HSE run on CdHgSTe (P3m1), -1.2% uniaxial strain along [0001] finished: calculated minimum direct band gap = 0.458 eV
GFN1-xTB (tight binding) run on tungsten molybdenum rhenium sulfide WMo₂ReS₈ (No. 25), -0.75% uniaxial strain along [001] finished: calculated energy gap = 0.00 eV
MACE-MPA-0 (machine-learned potential) run on Ni₂PI (No. 156) (remark: doubtful: it relaxed to a cell whose proportions differ from the given one's by over 8%) finished: Voigt–Reuss–Hill shear modulus = 9.61 GPa, Hill Young's modulus E_H = 25.48 GPa, elastic tensor component C11 = 66.08 GPa, elastic tensor component C12 = 34.22 GPa, elastic tensor component C13 = 8.03 GPa, elastic tensor component C33 = 25.14 GPa
GGA-PBEsol run on Ga2S2Te (I41md) (remark: doubtful) finished: unit cell dimension c = 10.16 angstrom, avg. NN distance r_NN = 2.361 angstrom
PBEsol+U run on cobalt nickel fluoride CoNiF₄ (No. 65) finished: maximum local spin moment = 2.741 μ_B
GGA-PBE run on alpha-tin, at 4 GPa finished: calculated energy gap = 0.00 eV [observed: Sn (Fd-3m) at ambient pressure: band gap = 0 eV (at an unstated temperature)]
GGA-PBE run on GeHf₅N₈ (No. 82) finished: crystal density = 8.611 g/cm3, avg. NN distance r_NN = 1.991 angstrom, cell length a = 7.569 angstrom, unit cell dimension c = 7.252 angstrom, average distance from the Hf site to its 4 nearest neighbors = 2.062 angstrom
SCAN run on C15 CaAl₂ (remark: doubtful: it includes the strain energy of another functional's geometry) finished: heat of formation = -0.35 eV atom⁻¹ [observed: formation enthalpy = -100 kJ/mol]
PET-OMat-S (machine-learned potential) run on HfTi₄C₂N₃ (No. 44), -1% biaxial strain in the (001) plane finished: strain energy = 3.632 meV per atom, average in-plane stress (σ_xx + σ_yy)/2 (tensile > 0) = -5.713 GPa
GGA-PBE run on delafossite AgTaN₂, +0.5% biaxial strain in the (11-20) plane finished: calculated energy gap = 0.78 eV
GGA-PBE run on indium gallium aluminum oxide In₂GaAlO₆ (No. 187), -2.25% biaxial strain in the (0001) plane finished: atomic volume = 11.3 Å3/atom
SCAN run on lead titanium tantalum oxide Pb₂TiTaO₆ (No. 123) finished: N(E) within ~0.2 eV of E_F = 0.276 states/eV per atom, spin polarization P close to the Fermi level = 50.80 %